Calculated properties

## wolframite InNbO<sub>4</sub>, +1.8% shear strain between [001] and [010]
PBE results
remark: doubtful
harmonic average of the effective mass of holes over crystal directions: 2.165 m_0

## Al<sub>2</sub>InGaO<sub>6</sub> (space group R3)
PBEsol results
remark: doubtful
harmonic average of the effective mass of holes over crystal directions: 1.681 m_0

## NbSSe (space group R3m)
optB88-vdW results
cell volume per atom: 21.4 A^3/atom

## KAgBrI (space group R3m), at 1 GPa
RPBE results
calculated lowest direct bandgap: 2.480 eV

## ordered Ga<sub>0.2</sub>Al<sub>0.8</sub>As (space group R3m), -1.2% uniaxial strain along [0001]
PET-OMat-S (machine-learned potential) results
E(ε) − E(0): 1.223 meV atom⁻¹
σ<sub>uniaxial</sub> (tensile > 0): -1.419 GPa

## alpha-NiS (space group P6<sub>3</sub>/mmc), started as P63mc
RPBE results
remark: doubtful: it includes the strain energy of another functional's geometry
ΔE relative to P-3m1: -0.02 meV atom⁻¹

## anatase HfO2 (space group I41/amd)
PBE results
calculated bandgap energy: 4.56 eV
experiment: HfO2 (amorphous): band gap = 5.7 eV (electron energy loss spectroscopy)

## HfZrTiN<sub>3</sub> (space group P3m1)
PBEsol results
cell volume per atom: 10.8 A^3/atom

## BiTe (space group Fm-3m), +0.5% biaxial strain in the (110) plane
GFN1-xTB (tight binding) results
E(ε) − E(0): 0.297 meV atom⁻¹
half-trace of the in-plane stress tensor (compression negative): 0.320 GPa

## Ni<sub>3</sub>CuAl<sub>4</sub> (space group R-3m), -1% biaxial strain in the (0001) plane
PBEsol results
a-axis length: 4.036 Å
cell parameter along the c axis: 20.09 Å
crystallographic density D<sub>x</sub>: 6.111 g/cm^3
mean distance to the closest neighbouring atom: 2.466 Å
minimum distance from Cu to its nearest neighbors: 2.489 Å
longest Cu bond length in the first coordination shell: 2.546 Å

## NiFe (space group R-3m)
LDA (VWN) results
total magnetic moment per atom: 1.56 μB/atom
experiment: Fe0.5Ni0.5 (alloy, Fm-3m): saturation moment per atom = 1.65 μB (magnetisation)

## AlB<sub>6</sub>N<sub>7</sub> (space group Fmm2)
GFN1-xTB (tight binding) results
cell volume per atom: 10.2 A^3/atom

## MgCuAsCl (space group I-4m2)
r²SCAN results
density of states N(E) averaged over approximately E<sub>F</sub> ± 0.2 eV: 0.380 states/eV per atom

## CdPSe3 (space group R-3), -1% biaxial strain in the (0001) plane
r2SCAN+D3(BJ) results
out-of-plane strain normal to (0001): 0.669 %

## zincblende Si<sub>0.5</sub>Ge<sub>0.5</sub>
r²SCAN results
shear modulus (VRH average): 63.33 GPa
Young's modulus (Voigt–Reuss–Hill average): 152.5 GPa
C<sub>11</sub>: 149.5 GPa
C<sub>12</sub>: 54.04 GPa
C<sub>44</sub>: 76.53 GPa

## Ru8SiGe3 (space group P-6m2)
optB88-vdW results
remark: doubtful: the average over energy may be far from the value at the Fermi level itself, and can even change the other way
density of states N(E) averaged over approximately E<sub>F</sub> ± 0.4 eV: 1.253 states/eV per atom